crystal, space group, system, theory, remark, result, measured
B20-type manganese monogermanide, -, +2% biaxial strain in the (111) plane, PBEsol, -, density of states N(E) averaged over approximately EF ± 0.2 eV 0.602 states/eV per atom; spin polarization ratio near the Fermi energy 2.26 %; maximum spin magnetic moment on a single atom 2.081 μB; ΔE vs. the undeformed cell 8.098 meV per atom; average in-plane stress (σxx + σyy)/2 (tensile > 0) 5.217 GPa, "MnGe (P213): ordered moment = 1.81 μB (for Mn, in a model of a helix of constant moment, at 1.8 K, by neutron diffraction, on a powder)"
AlIn2TiO6, "R3, No. 146", -, r²SCAN-L, -, density of states N(E) averaged over approximately EF ± 0.2 eV 0.449 states/eV per atom; spin polarization ratio near the Fermi energy 93.89 %; maximum spin magnetic moment on a single atom 0.765 μB, -
AlNiAuMn, "Pmmm, No. 47", on the lattice of MnRhNiAl, HSE06, doubtful: it relaxed to a cell whose proportions differ from the given one's by over 8%, density of states N(E) averaged over approximately EF ± 0.2 eV 0.283 states/eV per atom; spin polarization ratio near the Fermi energy -15.79 %; maximum spin magnetic moment on a single atom 4.153 μB, -
Ta3TiB4, "Pmm2, No. 25", "+2.4% uniaxial strain along [001], other dimensions held", PBEsol, -, "density of states N(E) averaged over approximately EF ± 0.2 eV 0.245 states/eV per atom; ΔE vs. the undeformed cell 9.912 meV per atom; uniaxial stress (+ tensile, − compressive) 11.73 GPa", -